crystal; space group; system; experimental value; theory; remark; result
Co2Fe3Mn (100) surface; Cmmm; t_film = 7.9 Å; -; r²SCAN+rVV10; -; electron work function 4.70 eV
AgScP2Se6; P-31c; 2D sheet, 2 layers thick; -; rVV10; -; energy of cleavage 0.36 J m⁻²
ordered GaTe0.25S0.75; Cm; bismuth-on-tellurium substitution (BiTe), 1/4 substitution; -; r²SCAN+D3(BJ); -; "calculated largest energy gap near the Fermi level 0.627 eV; calculated electronic gap between occupied and empty levels 0.000 eV"
Ti2Si (10-10) surface; P63/mmc; t_film = 3.8 Å; -; HSE06; -; calculated energy band gap 0.00 eV
ReWTaS6; -; 2D sheet; -; PBEsol; -; conduction band minimum below the vacuum level 4.36 eV
PtHfGe (001) surface; Pnma; t_film = 19.1 Å; -; mBEEF; -; calculated energy band gap 0.00 eV
AlSr2O3H; I4mm; neutral hydrogen monovacancy (VH), 35-atom supercell; -; r2SCAN; -; "total spin magnetic moment of the cell 1 μB; largest local magnetic moment (spin contribution) 0.040 μB"
PbY3GeSi2; P-1; -; -; PBEsol; -; "DOS within ~0.4 eV of EF 0.451 states/eV per atom; energy of mixing ΔE_mix (reference states: Y3Ge2Si2 and Y3Pb2Si2, both in space group C2/m) 19.42 meV/atom"
Hf5Si3; P63/mcm; ruthenium-on-hafnium substitution (RuHf) (8-fold site), 1/20 substitution; -; TASK; -; DOS within ~0.4 eV of EF 0.464 states/eV per atom
CrMo4W4 (110) surface; Fmmm; t_film = 8.0 Å; -; HSE06; -; DOS within ~0.2 eV of EF 0.672 states/eV per atom
CuAgLa2 (110) surface; P4/mmm; t_film = 10.5 Å; -; r²SCAN+SOC; -; surface formation energy 0.82 J m⁻²
CuClI; C2/m; 2D sheet, 2 layers thick; -; r²SCAN+D3(BJ); -; "nearest-neighbor distance averaged over all atoms 2.400 angstrom; vertical distance between the top and bottom atoms 9.817 angstrom; mean interlayer d-spacing 6.323 angstrom"
Ga5N2P3; Imm2; -; -; r²SCAN+D3(BJ); -; cell volume per atom 16.1 Å3/atom
chalcopyrite ZnGeSb2; -; -; -; r2SCAN; -; "Hill shear modulus 32.02 GPa; isotropic Young's modulus in the Voigt–Reuss–Hill (VRH) scheme 79.92 GPa; elastic constant C11 82.46 GPa; elastic constant C12 38.06 GPa; elastic constant C13 38.04 GPa; elastic constant C33 82.60 GPa"
Mg3Ca4; R-3; neutral antisite calcium on the magnesium sublattice (CaMg), 28-atom simulation cell, Ca-rich chemical potentials; -; SCAN+rVV10; doubtful: it includes the strain energy of another functional's geometry; E_form 0.24 eV
ZnV2O6 (zinc metavanadate); Amm2; -; ZnV2O6 (C2/m): smallest direct gap = 2.6 eV (powder, diffuse reflectance); HISS; -; calculated Eg (direct) 4.117 eV
Bi2NiAu; P-3m1; neutral antisite bismuth on the nickel sublattice (BiNi), 36-atom cell, μi = μi(pure element); -; LDA; doubtful: it includes the strain energy of another functional's geometry; E_form 1.12 eV
AlHg2AgSe4 (100) surface; I-42m; t_film = 12.0 Å; -; HSE06; -; calculated Eg (direct) 1.866 eV
Rh2Mg2Si (100) surface; P4/mbm; t_film = 9.1 Å; -; HSE06; -; electron work function 3.58 eV
CuRb2Cs3Sb2 (11-20) surface; R-3m; t_film = 12.5 Å; -; r²SCAN+D3(BJ)-ATM+SOC; -; surface formation energy 0.34 J m⁻²
Ga2Ru2Sc; P4/mbm; neutral scandium monovacancy (VSc), 30-atom cell, μi = μi(pure element); -; HSE06; doubtful: it includes the strain energy of another functional's geometry; E_form -0.08 eV
CoAl3; Cmcm; neutral Al vacancy (13-fold site), 24-atom cell, Co-rich; -; optB88-vdW; doubtful: it includes the strain energy of another functional's geometry; E_form 0.83 eV
Ca2Ag4Zn3Al; P-4m2; -; -; r2SCAN; -; "lattice parameter a 4.166 angstrom; length of lattice vector c 11.64 angstrom"
Al4CoIr5; -; (110)-oriented slab, roughly 8 Å in thickness, outermost Co sites occupied by Rh; -; PBEsol+DMFT; -; "largest lasting magnetic moment of any d shell in the paramagnetic regime 1.286 μB; largest instantaneous d-shell moment m_inst 1.785 μB; quasiparticle mass renormalization 1.579"
Al9Ru2Y3; Immm; neutral aluminum monovacancy (VAl) (9-fold site), 42-atom supercell; -; r2SCAN; -; DOS within ~0.4 eV of EF 0.432 states/eV per atom
ordered ZnSn0.5Ge0.5As2; I-4; -; -; HSEsol; -; "harmonic average of the effective mass of holes over crystal directions 0.118 mₑ; energy of mixing ΔE_mix (reference states: ZnSnAs2 and ZnGeAs2, both in space group I-42d) 5.547 meV/atom"
Y2GeCl2; -; neutral yttrium monovacancy (VY) in a sheet, 45-atom supercell; -; r2SCAN; -; calculated electronic gap between occupied and empty levels 0.000 eV
Nb6PtAl; Pm-3; -; -; BEEF-vdW; -; E_form -0.30 eV atom⁻¹
Ca3Ba3As2P4; P-62m; -; -; r2SCAN; -; E_form -1.25 eV atom⁻¹
CoPTe; Pmn21; neutral phosphorus monovacancy (VP), 24-atom cell, μi = μi(pure element); -; r2SCAN; -; E_form 2.31 eV
Si4CGe3; Cm; -; -; LDA; -; DOS within ~0.4 eV of EF 0.118 states/eV per atom
InAu2Sb; P4/mmm; (110) surface, 5.6 Å film; -; HSE06; doubtful: it includes the strain energy of another functional's geometry; surface formation energy 0.39 J m⁻²